Simulation summary

- SrZn₂P₂ (space group No. 164), neutral Zn interstitial, 30-atom supercell, referenced to the pure elements: PET-OMat-S (machine-learned potential) formation energy 2.06 eV
- BePdF6 (space group R-3): DFT-PBE theoretical minimum direct band gap 1.482 eV
- Pt₃SSe₅, S-site Sb in a sheet, 1-in-4 replacement: DFT-PBEsol substitutional energy 1.09 eV
- SnPt₃SSe₇ (space group No. 6): DFT-r2SCAN density of states within about 0.4 eV of the Fermi energy 0.157 states/eV per atom
- HfZrSe₂Te₂ (space group No. 10), ultrathin sheet, 2-layer stack: PBE+D3(BJ) vacuum work function 4.91 eV
- RhCoAl2 (space group P4/mmm): DFT-r2SCAN unit cell dimension a 2.920 Å, c 5.772 Å
- HfSeS (space group No. 164): PBE+D3(BJ) theoretical energy gap between occupied and unoccupied states 0.104 eV
- half-Heusler NiMnSb, Ni-site Cu, dopant: Cu, 25%: AM05 (remark: doubtful: the average over energy may be far from the value at the Fermi level itself, and can even change the other way) spin polarization near the Fermi level 31.19 %
- Heusler LiIrGa₂: DFT-r2SCAN theoretical E_gap 0.00 eV [lab value: band gap 0 eV (a metal, no gap)]
- Hf₂TiNb₃N₆ (space group No. 156): DFT-r2SCAN unit cell dimension a 3.018 Å, c 16.40 Å
- TiPdCdZn (space group No. 25), Zn-site Al, dopant: Al, 12.5%: DFT-PBEsol density of states within about 0.4 eV of the Fermi energy 0.747 states/eV per atom
- SnSi₂(010) (space group No. 44), hydrogen-terminated film, 12.4 Å thick: DFT-PBE EA 3.87 eV
- Hf3S5Se (space group Cm), sheet, 2 layers: rVV10 (remark: doubtful) effective mass of electrons 0.42 mₑ
- Sr₂NF (space group No. 166): SevenNet-l3i5+D3(BJ) (machine-learned potential) (remark: without LO-TO splitting) highest Γ-point phonon frequency 396 cm⁻¹
- PdNi(11-20) (space group No. 187), 6.8 Å thick layer: DFT-PBE (remark: doubtful) density of states within about 0.2 eV of the Fermi energy 1.636 states/eV per atom
- Rh₂O₃ (space group No. 167): DFT-PBE volume 11.0 Å³/atom